Calculated properties

monoclinic ordered Hf0.75Zr0.25Se2 in C2/m, no. 12 by DFT-LDA -> mean atomic volume 23.7 Å^3/atom
GaAs in R-3m by r²SCAN -> mean atomic volume 23.1 Å^3/atom [measured: GaAs (F-43m): volume = 22.59 Å³/atom (diffraction)]
tetragonal TiNiCu2Al8 in P422, no. 89, (110) plane strained biaxially by +1.2% by SevenNet-l3i5 (machine-learned potential) -> mean atomic volume 15.7 Å^3/atom
monoclinic HfPtSe4 in C2/m, no. 12, (100) plane strained biaxially by -0.8% by rev-vdW-DF2 -> mean atomic volume 23.3 Å^3/atom
tetragonal LaRhGe3 in I4mm, no. 107, (110) plane strained biaxially by -1.2% by GGA-PBEsol -> mean atomic volume 19.1 Å^3/atom
ilmenite-type magnesium metastannate in R-3, no. 148 by r²SCAN -> mean atomic volume 11.3 Å^3/atom
cubic ordered Si0.5Sn0.5 in Fm-3m, no. 225 by r²SCAN -> mean atomic volume 22.2 Å^3/atom
tetragonal Ti2CoCu in P4/mmm, no. 123, (100) plane strained biaxially by +1% by EAM (force field) -> mean atomic volume 14.5 Å^3/atom
tetragonal VF2Cl in P4/mmm, no. 123 by GGA-PBE -> mean atomic volume 18.1 Å^3/atom
γ-Ge3N4 in Fd-3m, -1.5% biaxial strain in the (001) plane by GGA-PBEsol -> mean atomic volume 9.8 Å^3/atom
hexagonal NaAuTe in P63/mmc, no. 194 by GGA-PBE -> mean atomic volume 27.7 Å^3/atom [measured: volume = 25.54 Å³/atom (diffraction)]
BaAl2ZrO6 in P21/m, at 1.5 GPa by rev-vdW-DF2 -> mean atomic volume 13.9 Å^3/atom
B2 W0.5Mo0.5 in Pm-3m, no. 221 by CHGNet 0.3.0 (machine-learned potential) -> mean atomic volume 16.0 Å^3/atom
Hf3Zr2N5 in R-3m, +2% biaxial strain in the (0001) plane by GGA-PBE -> mean atomic volume 12.2 Å^3/atom
L12 FeNi3 in Pm-3m, no. 221 by CHGNet 0.3.0 (machine-learned potential) -> mean atomic volume 10.9 Å^3/atom [measured: volume = 11.14 Å³/atom (diffraction)]
BaHg2As2 in I4/mmm by PET-OMAD-S (machine-learned potential) -> mean atomic volume 25.6 Å^3/atom